Computed values

In₃Al₂BP₆ (P3m1, #156) by r2SCAN+D3(BJ) (remark: doubtful: the gap is so narrow that the bands may be crossed or inverted) => computed band gap 0.11 eV
6H-zinc sulphide, (10-10)-plane biaxial strain: +2% by PBEsol0 => computed band gap 3.62 eV [lab value: unstrained ZnS (6H, P63mc): band gap 3.84 eV]
Ir2Co3PtAl2 (Pmmm) by HSE06 hybrid DFT => computed band gap 0.00 eV
C₈H₈Fe₂N₈O₄S₂ (P-1, #2) by HSE12s (remark: doubtful: a label or description may not fit the structure that was computed) => computed band gap 2.82 eV
BaSrMnZn₂As₂O₂ (I4mm, #107) by HSE06 hybrid DFT => computed band gap 0.00 eV
Be₄Hg₃S₆Se (R3m, #160) by DFT (PBEsol) => computed band gap 0.33 eV
D019 MoCo3 (P63/mmc) by DFT (PBEsol) => computed band gap 0.00 eV
C₆H₁₈AlCl₃N₂ (Pnma, #62) by HSE06+D3 => computed band gap 7.36 eV
Sc₂BiSbSe₆ (Cm, #8) by HSE06+D3(BJ) => computed band gap 1.34 eV
Ti₂ZnN MAX phase by vdW-DF => computed band gap 0.00 eV
Ca2Ni2GaSn3 (Cm), at 0.5 GPa by vdW-DF-cx => computed band gap 0.00 eV
Sn₆S₂PoTe₃ (C2/m, #12) by SOGGA => computed band gap 0.00 eV
Fe₂Co (P-3m1, #164), (0001)-plane biaxial strain: +1.2% by WC => computed band gap 0.00 eV
Rb₂TeO₂F₄ (I4/m, #87) by GW (G0W0 from r2SCAN) => computed band gap 7.48 eV
La₄Y₄SnGe₃S₂ (Amm2, #38) by WC => computed band gap 0.00 eV
Ti₅VSn₂O₂ (Amm2, #38), at 3 GPa by DFT (PBEsol) => computed band gap 0.00 eV
Fe₂PtMn₂Ni₂ (C2/m, #12) by DFT (PBEsol) => computed band gap 0.00 eV
CoPtNiGa (P4/nmm) by HSE06 hybrid DFT (remark: doubtful: it relaxed to a cell whose proportions differ from the given one's by over 8%) => computed band gap 0.00 eV
ZnHg₄Se₂Te₃ (I-4m2, #119) by HSE06 hybrid DFT => computed band gap 0.17 eV
CaZn₃Se₃Te (R3m, #160) by PBE0 => computed band gap 2.40 eV
Cs₂PbTe₂ (Ibam, #72), (001) biaxial strain, ε∥ = +2.4%, ε⊥ = 0 by B1WC => computed band gap 2.28 eV
CrHfF6 (I4/mmm), at 9 GPa by HSE06 hybrid DFT (remark: doubtful) => computed band gap 2.89 eV
silver antimony telluride (Amm2, #38), in the unit cell of AuSbTe₂ by HSE06 hybrid DFT => computed band gap 0.00 eV [lab value: unstrained AgSbTe2 (rocksalt, Fm-3m): band gap 0.01 eV]
Cu₃AsS₄ (I-42m, #121), at 6 GPa by HSE06 hybrid DFT => computed band gap 0.93 eV [lab value: Cu3AsS4 (I-42m) at ambient pressure: band gap 1.2 eV]
Al₅Ga₃N₈ (C222, #21), -1.5% [100] uniaxial strain by mBJ => computed band gap 3.64 eV
TaV₃Co₄Ge₄ (Cc, #9) by HSE12 => computed band gap 0.00 eV
KO₃Br (P2₁/m, #11) by vdW-DF2 => computed band gap 3.49 eV
Li₂HgSnSSe₃ (Cm, #8) by HSE06 hybrid DFT => computed band gap 1.88 eV
Zr₃SiN (Cmcm, #63) by HSE06 hybrid DFT => computed band gap 0.00 eV
zinc metagermanate ilmenite, (11-20)-plane biaxial strain: -2.25% by HSE06 hybrid DFT => computed band gap 4.52 eV
AlInSi₂Te₆ (P312, #149) by PBEsol+D3 => computed band gap 0.33 eV
In5Ga3Se7S (P3m1), +0.8% biaxial strain in the (0001) plane by evGW@r2SCAN => computed band gap 1.54 eV